First-principles data

Experimentally, FePt (P4/mmm) has a formation enthalpy of -45.9 kJ/mol (give or take 0.02). At the BLYP level, L10 iron platinum shows an energy of formation of -0.2 eV per atom. According to vdW-DF2, Ba2HgS5 in Pnma has an energy of formation of -1.3 eV per atom. Experimentally, ErPt2 (Fd-3m) has a formation enthalpy of -323.3 kJ/mol (powder, direct synthesis calorimetry). According to RPA, ErPt2 in #227 (on the r2SCAN structure) has an energy of formation of -1.1 eV per atom. Measurements on SrSe (Fm-3m) find a formation enthalpy of -406 kJ/mol, or -2.104 eV/atom (298.15 K). According to HSEsol, rock-salt strontium selenide in #225 has an energy of formation of -2.3 eV per atom. In experiments on Bi2O2(SeO3) (Aem2), the formation enthalpy is -959.49 kJ/mol (298.15 K, solution reaction calorimetry). According to r2SCAN, corrected for spin-orbit coupling, alpha-Bi2O2(SeO3) has an energy of formation of -1.1 eV per atom. At the B3LYP level, LuNiC2 in #38 shows an energy of formation of -0.4 eV per atom. As measured, BeAl2O4 (Pnma) has a formation enthalpy of -2300.8 kJ/mol, or -3.4066 eV/atom (chrysoberyl, 298.15 K). According to r2SCAN, BeAl2O4 in Pnma has an energy of formation of -3.2 eV per atom. At the HSE06+D3 level, sodalite-type Ca4Al6WO16 in #217 (remark: D3 may have made this false) shows an energy of formation of -3.0 eV per atom. According to BLYP, Tl3VS4 in I-43m has an energy of formation of -0.7 eV per atom. Experimentally, K2O2 (Cmce) has a formation enthalpy of -494.1 kJ/mol (298.15 K). At the HSE06 level, K2O2 (potassium peroxide) in #64 shows an energy of formation of -1.0 eV per atom. Experiment gives CaTiO3 (Pnma) a formation enthalpy of -1660 kJ/mol (298 K). At the RPBE level, cubic CaTiO3 in Pm-3m shows an energy of formation of -2.9 eV per atom. At the r2SCAN+D4 level, A15 Nb3Ir shows an energy of formation of -0.5 eV per atom. At the r2SCAN+D4 level, TlBiS2 (thallium bismuth sulfide) in #166 shows an energy of formation of -0.5 eV per atom. Experiment gives LaFeO3 (Pnma) a formation enthalpy of -1374 kJ/mol (298 K). At the LDA level, orthorhombic lanthanum ferrite shows an energy of formation of -2.7 eV per atom. As measured, RbAuCl4 (C2/c) has a formation enthalpy of -614 kJ/mol (isoperibol solution calorimetry). According to revPBE, RbAuCl4 (rubidium tetrachloroaurate) in #15 has an energy of formation of -0.9 eV per atom. As measured, CrF3 (R-3c) has a formation enthalpy of -1159 kJ/mol (hexagonal, 298 K). According to rev-vdW-DF2, CrF3 in R-3c has an energy of formation of -2.7 eV per atom.